Computed values

Calculations on SiPd in I-4m2 with GGA-PBE yield a cell volume per atom of 15.8 A^3/atom. In experiments on SiPd (Pnma), the volume is 14.65 Å³/atom (diffraction).

Calculations on monoclinic IrNi3Si4 in No. 9 with GFN1-xTB (tight binding) yield a cell volume per atom of 14.2 A^3/atom.

Calculations on orthorhombic ordered InP0.5Sb0.5 in No. 21 with GGA-PBE yield a cell volume per atom of 24.6 A^3/atom.

With GGA-PBEsol, we obtain for B2 ScAl in Pm-3m (-1.2% biaxial strain in the (001) plane) a cell volume per atom of 18.6 A^3/atom.

Calculations on hexagonal AlVO2Se2 in No. 187 with PBE+D3(BJ) yield a cell volume per atom of 14.6 A^3/atom.

With rev-vdW-DF2, we obtain for trigonal TiMo3Se3Te5 in No. 156 a cell volume per atom of 23.8 A^3/atom.

With PET-OMat-S (machine-learned potential), we obtain for tetragonal strontium titanate (+1.5% biaxial strain in the (001) plane) a cell volume per atom of 12.5 A^3/atom. Experimentally, unstrained SrTiO3 (I4/mcm) has a volume of 11.84 Å³/atom (diffraction).

Calculations on monoclinic Rb4Pd3Ni3S8 in No. 5 (-1% biaxial strain in the (001) plane) with GGA-PBE yield a cell volume per atom of 24.5 A^3/atom.

With GGA-PBEsol, we obtain for 15R-zinc sulfide a cell volume per atom of 19.2 A^3/atom. In experiments on it, the volume is 19.85 Å³/atom (15-layer polytype, diffraction).

With Stillinger-Weber (force field), we obtain for triclinic ordered HgS0.5Se0.25Te0.25 in No. 1 (P1 order with 58% unlike pairs) a cell volume per atom of 27.8 A^3/atom.

Calculations on Sr2InVO6 in Fm-3m with r²SCAN yield a cell volume per atom of 12.7 A^3/atom.

Calculations on trigonal ordered In0.5Ga1.5SbN3 in No. 156 with GGA-PBEsol yield a cell volume per atom of 13.8 A^3/atom.

Calculations on rhombohedral HgSnN2 in No. 160 (-1.2% uniaxial strain along [11-20]) with PET-MAD-S 1.6 (machine-learned potential) yield a cell volume per atom of 16.3 A^3/atom.

Calculations on monoclinic ordered ZnTe0.75S0.25 in No. 8 with Stillinger-Weber (force field) yield a cell volume per atom of 26.1 A^3/atom.

Calculations on orthorhombic ordered Si0.25Ge0.75O2 in No. 71 (at 1.5 GPa) with GGA-PBEsol yield a cell volume per atom of 9.0 A^3/atom.

Calculations on β-gallium selenide with PBE+D3(BJ) yield a cell volume per atom of 24.6 A^3/atom. Experiment gives it a volume of 24.24 Å³/atom (diffraction).

With r²SCAN, we obtain for famatinite Cu3SbS4 in No. 121 (-1% biaxial strain in the (001) plane) a cell volume per atom of 19.2 A^3/atom. Experiment gives unstrained Cu3SbS4 (I-42m) a volume of 19.55 Å³/atom (diffraction).

Calculations on rhombohedral LaScB2O6 in No. 148 (-0.75% uniaxial strain along [11-20]) with GGA-PBEsol yield a cell volume per atom of 11.7 A^3/atom.

Calculations on Mg2Cd3Te5 in R3m with GGA-PBEsol yield a cell volume per atom of 33.9 A^3/atom.

With PET-MAD-S 1.6 (machine-learned potential), we obtain for monoclinic ordered ZnS0.6Se0.4 in No. 8 (+1% uniaxial strain along [001]) a cell volume per atom of 20.9 A^3/atom.

With PET-MAD-S 1.6 (machine-learned potential), we obtain for monoclinic ordered Ga0.25Al0.75P0.25As0.75 in No. 8 (+0.8% uniaxial strain along [010]) a cell volume per atom of 22.4 A^3/atom.

With GGA-PBEsol, we obtain for trigonal InGa5As2Sb4 in No. 156 a cell volume per atom of 27.6 A^3/atom.

With r²SCAN, we obtain for rock-salt InSb in Fm-3m a cell volume per atom of 28.2 A^3/atom. In the lab, InSb (F-43m) shows a volume of 34.12 Å³/atom (diffraction).

Calculations on tetragonal ordered PbS0.25Se0.75 in No. 139 with GFN1-xTB (tight binding) yield a cell volume per atom of 25.1 A^3/atom.

With DFT-LDA, we obtain for tetragonal Ba2TaIrO6 in No. 123 a cell volume per atom of 13.0 A^3/atom.

With SevenNet-l3i5+D3(BJ) (machine-learned potential), we obtain for monoclinic ordered Mg0.25Zn0.75Se in No. 8 a cell volume per atom of 23.6 A^3/atom.

With rigid-ion Morse (force field), we obtain for orthorhombic ordered Ge0.5Si0.5O2 in No. 65 a cell volume per atom of 8.9 A^3/atom.

With DFT-LDA, we obtain for c-boron phosphide a cell volume per atom of 11.4 A^3/atom. In the lab, BP (F-43m) shows a volume of 11.77 Å³/atom (diffraction).

With PET-OMAD-S (machine-learned potential), we obtain for orthorhombic Rb2Au2Zr2PN3 in No. 42 a cell volume per atom of 24.9 A^3/atom.

With GGA-PBE, we obtain for monoclinic Ga5AlN5P in No. 8 (-0.5% uniaxial strain along [010]) a cell volume per atom of 12.9 A^3/atom.

Calculations on SnSi4C5 in R3m (+1.2% biaxial strain in the (11-20) plane) with GGA-PBEsol yield a cell volume per atom of 11.6 A^3/atom.

With PET-OMAD-S (machine-learned potential), we obtain for rhombohedral VW2N3 in No. 155 (R32 order with 58% unlike pairs) a cell volume per atom of 9.6 A^3/atom.